DFT (r2SCAN) run on Mg2GeO4 (Imma) finished: volume = 10.3 Å^3/atom; vs experimental value: Mg2GeO4 (Fd-3m): volume 10.01 Å³/atom (diffraction)
DFT (r2SCAN) run on TeO3 (Fd-3m) finished: formation energy per atom = -0.90 eV atom⁻¹; vs experimental value: TeO3 (R-3c): formation enthalpy -352 kJ/mol, or -0.911 eV/atom
r2SCAN+U run on scandium titanium oxide ScTi3O6 (C2/c) finished: net magnetic moment μ = 0.00 μB per atom
r2SCAN+U+rVV10 run on Li7CdMn6S7Br7 (P3) finished: modulus of rigidity (G) = 12 GPa, elastic modulus = 32 GPa
DFT (r2SCAN) run on B2S3 (Cm) finished: crystal density = 1.52 g/cc, ΔE vs. competing phases = -33 meV/atom, E_coh = 4.75 eV atom⁻¹; vs experimental value: B2S3 (monoclinic, P21/c): density 1.93 g/cm³; B2S3 (phase not stated): cohesive energy 4.4 eV per atom (heats of formation)
hybrid DFT (HSE06) run on Sr-Ca-Sn compound SrCaSn (Pnma) finished: computed lowest direct bandgap = 0.67 eV
DFT (r2SCAN) run on K3Mg2Mn4Zn6P9 (C2/m) finished: net magnetic moment μ = 0.00 μB per atom
DFT (r2SCAN) run on calcium indium titanium oxide CaIn2TiO6 (Pnma) finished: crystal density = 5.57 g/cc, ΔE vs. competing phases = 112 meV/atom, E_coh = 5.40 eV atom⁻¹
r2SCAN+rVV10 run on monoclinic WO3 (P21/c), no spin finished: crystal density = 7.50 g/cc, E_coh = 6.57 eV atom⁻¹; vs experimental value: WO3 (P21/c): density 7.16 g/cm³, cohesive energy 2439.8 kJ/mol (standard enthalpy of atomisation at 298 K)
G0W0 from HSE06 run on Cs9TaAs8I6 (P4), start: HSE06 finished: lowest direct HSE06+G0W0 bandgap = 3.78 eV, excess of the smallest direct quasiparticle bandgap over the fundamental one in one-shot GW from HSE06 = 0.04 eV
DFT (r2SCAN) run on hafnium iron germanide HfFeGe (P-62m) finished: formation energy per atom = -0.54 eV atom⁻¹
r2SCAN+rVV10 run on Cu2HfO3 (P21/c) finished: crystal density = 7.56 g/cc, ΔE vs. competing phases = 85 meV/atom, E_coh = 6.03 eV atom⁻¹
DFT-PBEsol run on lithium nickel nitride Li5NiN2 (P-3m1) finished: volume = 10.7 Å^3/atom
DFT (r2SCAN) run on strontium rhodium germanide SrRh5Ge3 (Pnma), no spin finished: volume = 16.3 Å^3/atom
DFT (r2SCAN) run on SrAlO2F (P3) finished: computed E_g = 5.30 eV
PBEsol+DMFT at 600 K, paramagnetic run on TiO(OH) (Pnma), double counting: following, bands: pbesol, kelvin: 600 finished: E_g (DMFT, paramagnetic) = 1.1 eV, largest PM-state long-lived site magnetic moment along one axis calculated with DMFT = 0.96 Bohr magnetons, largest instantaneous local magnetic moment along one axis from DMFT = 1.32 Bohr magnetons
DFT (r2SCAN) run on lithium tantalum oxide LiTaO2 (R3m) finished: net magnetic moment μ = 0.00 μB per atom
DFT (r2SCAN) run on strontium manganese platinum telluride SrMn2PtTe6 (Pm) finished: maximum local magnetic moment = 4.24 Bohr magnetons, magnetisation μ_0M = 0.00 T, magnitude of the spin polarization at the Fermi level = 7 %, ferromagnetic stabilization energy relative to the lowest competing magnetic order = -337 meV per magnetic atom
DFT (r2SCAN) run on aluminum silicide Al3Si (P21/m) finished: net magnetic moment μ = 0.00 μB per atom
hybrid DFT (HSE06) run on sodium vanadium oxide NaV3O6 (P63/m) finished: computed E_g = 0.00 eV
DFT (r2SCAN) run on Co-Be compound Co2Be (I4/mmm) finished: volume = 9.3 Å^3/atom
hybrid DFT (HSE06) run on Cs12GaGe4NbS18 (Cm) finished: computed E_g = 1.63 eV
hybrid DFT (HSE06) run on Ni8MnAlO8(BO3)2 (Pm) finished: volume = 9.2 Å^3/atom
DFT (r2SCAN) run on barium nitride BaN2 (I4/mmm) finished: crystal density = 4.90 g/cc, E_coh = 4.55 eV atom⁻¹, density of states at the Fermi energy = 0.086 per eV per atom